DFT results

crystal, space group, system, functional, remark, result, expt.
ZrHfGe2Si2, C2, -, MACE-MPA-0 (machine-learned potential), without LO-TO splitting, highest optical phonon frequency at Γ 276 1/cm, -
AlIn3Pt2, Cmmm, "(001) biaxial strain, ε = -1.5%", PET-MAD-S 1.6 (machine-learned potential), -, volume 20.5 Å^3/atom, -
LaNbO4, P2_1, lattice parameters set to YNbO4 values, DFT-r2SCAN, -, electron effective mass 0.99 m0, -
alpha-quartz GeO2, P3_221, -, DFT-HSE06, -, computed energy band gap 5.35 eV, "band gap = 6.6 eV (hexagonal, quartz type)"
ReSSe, P3m1, -, DFT (LDA), doubtful: it includes the strain energy of another functional's geometry, formation energy from the elements -0.29 eV per atom, -
In3Al5, P2/m, -, PBEsol+D3, "doubtful: the cells may differ in a second way, such as a distortion that only some of them made, so their differences needn't come from the stated change", average DOS within approximately ±0.2 eV of the Fermi level 0.396 states/eV per atom, -
KPZn, P6_3/mmc, "(0001) biaxial strain, ε = -1%", DFT-r2SCAN, -, E_strained − E_unstrained 2.918 meV/atom; mean in-plane stress (negative in compression) -1.671 GPa, -
HfNTa, Pm, "Pm ordered phase, 42% dissimilar pairs", DFT-r2SCAN, -, volumetric mass density 14.61 g/cc; mean distance to the closest neighbouring atom 2.182 Å; cell parameter a 5.551 Å; cell length b 3.077 Å; cell length c 9.936 Å; β angle of the conventional unit cell 90.36 °, -
AgAu5Sn2, Pm, lattice parameters set to AgCu5Sn2 values, DFT-PBE, -, average DOS within approximately ±0.2 eV of the Fermi level 0.252 states/eV per atom, -
β-Ge3N4, P63/m, +2.4% biaxial strain in the (0001) plane, PET-OMat-S (machine-learned potential), -, volume 13.2 Å^3/atom, -
C3Ru4Si, R3, -, DFT-r2SCAN, -, average DOS within approximately ±0.2 eV of the Fermi level 0.489 states/eV per atom, -
Zr2TiGeO8, Cm, "-3.6% biaxial strain in the (010) plane, other dimensions held", DFT-PBEsol, doubtful, m_h* (harmonic average over directions) 1.546 m0, -
Ni2In-type Co2Ge, -, -, DFT (LDA), -, average DOS within approximately ±0.2 eV of the Fermi level 1.057 states/eV per atom, -
W3Nb2, C2/m, -, PET-MAD-S 1.6 (machine-learned potential), -, B_0 183 GPa, -
AsGeSe, -, "sheet, in-plane ε_xx = ε_yy = +3%", DFT-r2SCAN, -, electron affinity 4.04 eV, -
HfIn3N4, Pm-3m, -, WC, -, average DOS within approximately ±0.2 eV of the Fermi level 0.259 states/eV per atom, -
W, -, -, DFT-PBE, -, elastic stiffness constant C44 142.9 GPa; VRH Poisson's ratio 0.292; isotropic aggregate V_P 5.190 km/s; isotropic aggregate V_S 2.811 km/s; Θ_D (elastic) 368.8 K, "C44 = 160 GPa (bcc), Poisson's ratio = 0.28 (polycrystal, 295 K), longitudinal speed of sound = 5.2 km/s (isotropic material), transverse speed of sound = 2.89 km/s (ultrasonic), Debye temperature = 405 K"
Cd5S2SeTe2, R3m, uniaxially strained by -1.5% along [0001], Stillinger-Weber (force field), -, lowest optical-branch frequency at the BZ center (negative for an imaginary mode) 36.35 1/cm, -
S2W, P4_2/mnm, -, DFT-PBEsol, -, volumetric mass density 7.629 g/cc; mean distance to the closest neighbouring atom 2.354 Å; cell parameter a 5.838 Å; cell length c 3.167 Å; mean distance d_avg of the 6 nearest atoms from the W site 2.370 Å, "S2W (hexagonal, P63/mmc): density = 7.5 g/cm³ (298 K)"
S, P3121, "+2.4% biaxial strain in the (11-20) plane, other dimensions held", PBE+D3(BJ), -, lowest optical-branch frequency at the BZ center (negative for an imaginary mode) 113.6 1/cm, -
AlN3ScY, P3m1, -, PET-MAD-S 1.6 (machine-learned potential), -, formation energy from the elements -1.74 eV per atom, -
Sr2HfSnO6, P4/m, "+2% biaxial strain in the (001) plane, other dimensions held", MACE-MPA-0+D3(BJ) (machine-learned potential), -, E_strained − E_unstrained 10.97 meV/atom; mean in-plane stress (negative in compression) 6.181 GPa, -
SSe3Sn6Te2, C2/m, -, PET-MAD-S 1.6 (machine-learned potential), -, formation energy from the elements -0.35 eV per atom, -
SiGe, Imm2, "+2% biaxial strain in the (001) plane, other dimensions held", B3PW91, -, computed energy band gap 1.04 eV, "Si0.5Ge0.5 (alloy, amorphous): optical gap = 1.43 eV (film, hydrogenated a-Si,Ge:H, about 50 at.% Ge, magnetron sputtered, Tauc plot)"